At the r2SCAN level, ilmenite-type calcium tin oxide (-4.5% isotropic strain within the (0001) plane) shows a hole mass (harmonic mean over directions) of 2.363 m_e and a mean in-plane stress, positive in tension of -14.88 GPa.
At the r2SCAN level, the Hf-Zr-Co compound HfZrCo4 (P-3m1) shows a volume of 13.8 Å³/atom.
At the r2SCAN level, ZnNiN (P4/mmm) shows a formation energy of 0.16 eV/atom.
At the PBEsol level, bcc strontium (+0.75% isotropic strain within the (111) plane) shows a density of states within about 0.2 eV of the Fermi level of 1.176 states/eV per atom, a mean Fermi velocity of 2.789 10⁵ m/s, an energy relative to the unstrained cell of 0.061 meV/atom and a mean in-plane stress, positive in tension of 0.261 GPa.
According to MGGAC, Ag2PbC2O6 (P-3) has a hole mass (harmonic mean over directions) of 2.576 m_e.
According to r2SCAN, Pt2CoAl2 (I4/mmm) (on the lattice of Ru2CoAl2) has a magnetic moment of 0.39 μB/atom.
At the HSE06+D3 level, TiPt2S2Se4 (Cm) (+4.5% shear strain between [100] and [010]) shows a computed smallest direct gap of 1.442 eV, an energy relative to the unstrained cell of 5.134 meV/atom and a shear stress of 1.679 GPa.
According to PBEsol, uranium diantimonide (P4/nmm) has a density of states within about 0.4 eV of the Fermi level of 2.167 states/eV per atom and a largest spin moment on one atom of 1.766 μB. In experiments on it, the ordered moment is 1.9 μB (for U, at a low temperature, by neutron diffraction, on a single crystal).
According to PET-OMat-S (machine-learned potential), Al3GaAsSb3 (P3m1) has a volume of 28.7 Å³/atom.
At the r2SCAN level, V3WTi2C6 (C2/m) shows a volume of 9.6 Å³/atom.
According to HSE06, SnGe3Se3Te (Amm2) (+2% isotropic strain within the (100) plane) has a computed band gap of 0.41 eV.
According to r²SCAN+SOC, Mo2ZnC (R-3m) has a formation energy of 0.02 eV/atom.
At the DD-r²SCANH level, PbB2ZrO6 (R-3) (external pressure of 4 GPa) shows a computed smallest direct gap of 6.522 eV.
According to PBEsol, TiNb2Ru4Al (R-3m) (-1% biaxial strain in the (0001) plane) has a density of states within about 0.2 eV of the Fermi level of 0.367 states/eV per atom, an energy relative to the unstrained cell of 3.696 meV/atom and a mean in-plane stress, positive in tension of -4.240 GPa.
At the PBEsol level, AlIn2PAs2 (Pm) shows a hole mass (harmonic mean over directions) of 0.092 m_e.
According to LDA, germanium diselenide (R-3m) has a density of states within about 0.2 eV of the Fermi level of 0.442 states/eV per atom and a mean Fermi velocity of 3.456 10⁵ m/s.
At the SevenNet-0 (machine-learned potential) level, the Fe-Pt-Pd-Mn compound FePtPd3Mn3 (Pmm2) (remark: not the ground state) shows a formation energy of -0.15 eV/atom.
At the r²SCAN+rVV10 level, lead antimonide (PbSb) (R3m) shows a density of 7.609 g/cm³, a mean distance to the nearest neighbour of 2.958 Å, a lattice constant a of 4.477 Å, a lattice constant c of 24.81 Å and a mean distance from the Pb site to its 4 nearest neighbours of 2.983 Å.
According to r²SCAN+rVV10, C14H10Cl4FeO2S7 (P-1) (external pressure of 4 GPa) (remark: doubtful: the cell isn't fully relaxed) has a computed band gap of 0.43 eV.
According to HSE06, PbHgCu2Se2Te2 (C2) has a density of states within about 0.2 eV of the Fermi level of 0.077 states/eV per atom.
According to WC, Nb3VO8F4 (Pmm2) (on the lattice of TaNb3O8F4) has a computed band gap of 1.59 eV.
According to r2SCAN, Pd2RhY2LaSi3 (Amm2) has a density of 6.908 g/cm³, a mean distance to the nearest neighbour of 2.691 Å, a lattice constant a of 3.924 Å, a lattice constant b of 12.29 Å, a lattice constant c of 7.144 Å and a mean distance from the Si site to its 12 nearest neighbours of 2.977 Å.
According to HSE06, Cr4Ba2As4N (Pmmm) (alternating spin-up and spin-down (100) planes) has a density of states within about 0.4 eV of the Fermi level of 0.140 states/eV per atom, a spin polarisation near the Fermi level of -39.69 % and a largest spin moment on one atom of 3.580 μB.
At the PET-OMAD-S (machine-learned potential) level, the Ir-Ag compound Ir5Ag (P4/mmm) shows an elastic constant C44 of 139.7 GPa, a Poisson's ratio (Hill average) of 0.265, a longitudinal speed of sound in a polycrystal of 4.924 km/s, a transverse speed of sound in a polycrystal of 2.785 km/s and an elastic Debye temperature of 378.3 K.
At the SevenNet-l3i5 (machine-learned potential) level, the V-Cr-Ir compound VCrIr6 (P4/mmm) shows a shear modulus (Hill average) of 168.7 GPa, a Young's modulus (Hill average) of 431.7 GPa, an elastic constant C11 of 585.7 GPa, an elastic constant C12 of 141.9 GPa, an elastic constant C13 of 250.1 GPa and an elastic constant C33 of 481.9 GPa.
According to TASK, the Mn-Co-Pb compound Mn2CoPb3 (Cmmm) has a magnetic moment of 1.52 μB/atom.
At the MACE-MPA-0 (machine-learned potential) level, Ga3B2SbN3As3 (P31m) shows a volume of 15.4 Å³/atom.
According to optB88-vdW, C7H5Bi (Pc) has a computed band gap of 1.33 eV.
At the HISS level, molybdenum titanium vanadium oxide (Mo2TiVO8) (Cmmm) (remark: not the ground state) shows a largest spin moment on one atom of 1.581 μB.
According to PBEsol, the Ba-In compound BaIn2 (P6/mmm) has a volume of 32.2 Å³/atom.
According to LDA (VWN), the La-Hg-Pb compound LaHgPb (P6_3mc) has a density of states within about 0.2 eV of the Fermi level of 0.660 states/eV per atom.
At the MACE-MPA-0 (machine-learned potential) level, infinite-layer NiYO2 (P4/mmm) shows an elastic constant C44 of 37.43 GPa, a Poisson's ratio (Hill average) of 0.308, a longitudinal speed of sound in a polycrystal of 6.562 km/s, a transverse speed of sound in a polycrystal of 3.453 km/s and an elastic Debye temperature of 502.7 K.